PBEsol gives HfZrNi$_{2}$Si$_{4}$ [P4mm, no. 99] (6 GPa) an average volume per atom of 14 A^3/atom. EAM (force field) predicts that Co6PtPd [P4/mmm] (+2.4% uniaxial strain along [110]) has an average volume per atom of 12 A^3/atom. PBEsol gives CaAuSb [P6$_{3}$mc, no. 186] ((10$\bar{1}$0)-plane biaxial strain: +1.6%) an average volume per atom of 24 A^3/atom. In the lab, unstrained CaAuSb (P63/mmc) shows a volume of 23.85 Å³/atom (diffraction). PBEsol gives K$_{2}$AuCuSe$_{2}$ [C2/m, no. 12] ((010)-plane biaxial strain: -0.75%) an average volume per atom of 30 A^3/atom. SevenNet-0 (machine-learned potential) gives palladosilicide (Pd$_{2}$Si) (uniaxially strained by -0.75% along [11$\bar{2}$0]) an average volume per atom of 15 A^3/atom. In experiments on unstrained Pd2Si (P-62m), the volume is 13.94 Å³/atom (diffraction). PBEsol gives La4Pd3Rh [P-1] (-1% biaxial strain in the (001) plane) an average volume per atom of 24 A^3/atom. rVV10 gives ZnPbSn$_{4}$N$_{2}$ [P$\bar{6}$m2, no. 187] an average volume per atom of 22 A^3/atom. r2SCAN predicts that HgSbAs [P3m1] has an average volume per atom of 27 A^3/atom. AM05 predicts that RuAg$_{2}$O$_{2}$F$_{4}$ [C2/m, no. 12] has an average volume per atom of 17 A^3/atom. r2SCAN gives LiTiPtGa [P4/nmm, no. 129] an average volume per atom of 15 A^3/atom. r2SCAN gives WRu8 [I4/mmm] an average volume per atom of 14 A^3/atom. PBEsol predicts that L21 TiCu$_{2}$Al has an average volume per atom of 13 A^3/atom. Measurements on it find a volume of 13.66 Å³/atom (diffraction). GFN1-xTB (tight binding) gives RuO$_{2}$ [P4$_{2}$/mnm, no. 136] ((001)-plane biaxial strain: -3%) an average volume per atom of 10 A^3/atom. Experimentally, unstrained RuO2 (P42/mnm) has a volume of 10.46 Å³/atom (diffraction). SevenNet-0 (machine-learned potential) predicts that Hf3TiO8 [Cmmm] has an average volume per atom of 11 A^3/atom. PBEsol gives Ti$_{3}$Ni$_{4}$ [I4/mmm, no. 139] an average volume per atom of 13 A^3/atom. In the lab, Ti3Ni4 (R-3) shows a volume of 13.03 Å³/atom (293 K, diffraction). PBEsol gives Rh5Sn3 [Cmmm] an average volume per atom of 16 A^3/atom.